First-principles data

With r2SCANh, we obtain for TaCl4 (C2/m) a calculated minimum direct energy gap of 2.14 eV.
With BLYP, we obtain for Cs2SnP2Se6 (P2_1/c, monoclinic) an atomic volume of 41 Å³/atom. As measured, it has a volume of 32.97 Å³/atom (293 K, diffraction).